## C (Fd-3m), (111) facet, 8.2 Å film, hydrogen-capped
SCAN results
theoretical E_gap: 3.31 eV
measured: bulk C (diamond, Fd-3m): band gap = 5.4 eV (298 K)

## K3H2F (Immm), (100) facet, 7.7 Å film
HSE06 results
theoretical E_gap: 3.47 eV

## intermetallic Ba2SnBi2 (Cmc21), (100) facet, 7.0 Å film
HSE06 results
theoretical E_gap: 0.33 eV

## Ba4SbTe2Br (I4/mmm), (100) facet, 6.9 Å film
HSE06 results
theoretical E_gap: 1.59 eV

## intermetallic CoAgAl2 (I-4m2), (100) facet, 7.3 Å film
LDA results
theoretical E_gap: 0.00 eV

## cadmium iodide CdI2 (P-3m1), 2D sheet, 3 layers
GLLB-SC results
theoretical E_gap: 3.72 eV
measured: CdI2 (P63mc): band gap = 3.2 eV (an indirect gap, at an unstated temperature, by optical absorption, on a single crystal)

## barite (BaSO4)
LDA results
theoretical E_gap: 5.98 eV

## barium strontium lutetium oxide Ba2SrLu4O9 (R3)
HSE06 results
theoretical E_gap: 5.11 eV

## SnGe4C (Cm), (010) facet, 3.8 Å film
PBEsol results
theoretical E_gap: 0.65 eV

## ScTlGeBr6 (P312), (11-20) facet, 3.5 Å film
HSE06 results
theoretical E_gap: 3.54 eV

## gold tin antimonide AuSn4Sb (C2/c), (001) facet, 11.8 Å film
HSE06 results
theoretical E_gap: 0.00 eV

## intermetallic TaPt2 (Immm), (010) facet, 9.8 Å film
HSE06 results
theoretical E_gap: 0.00 eV

## intermetallic Ru3Co5 (Pmm2)
r2SCAN results
theoretical E_gap: 0.00 eV

## InGa4AlAs2N4 (P1)
HSE06 results
theoretical E_gap: 1.68 eV

## strontium calcium gallium phosphide SrCa5Ga4P8 (C2)
SCAN+rVV10 results
theoretical E_gap: 1.26 eV

## iridium platinum cobalt silicide IrPtCo6Si4 (Pm)
HSE06 results
theoretical E_gap: 0.00 eV

## francium hafnium telluride Fr4HfTe4 (I-42m), (110) facet, 5.5 Å film
HSE06 results
theoretical E_gap: 2.27 eV

## intermetallic Pt2Ga2Al (P-3m1), (11-20) facet, 12.7 Å film
HSE12 results
theoretical E_gap: 0.00 eV

## La6As2SbP3 (C2/m)
PBEsol results
theoretical E_gap: 0.00 eV

## wurtzite-stannite Ag2HgSnSe4
HSE06 results
theoretical E_gap: 0.46 eV

## Co2Pd3Ni4 (C2/m), (001) surface, 22.0 Å film
PBEsol results
theoretical E_gap: 0.00 eV

## intermetallic La3IrNi2Sn3 (P-62m), (10-10) facet, 19.2 Å film
r2SCAN+rVV10 results
theoretical E_gap: 0.00 eV

## intermetallic AuCu2InSn4 (P-3m1), (11-20) facet, 10.8 Å film
HSE03 results
theoretical E_gap: 0.00 eV

## Rb2PBr5, thin film exposing the (100) face, about 12 Å thick (on the ordered crystal's own axes), with Cl for the outermost Br
HSE12s results
theoretical E_gap: 3.12 eV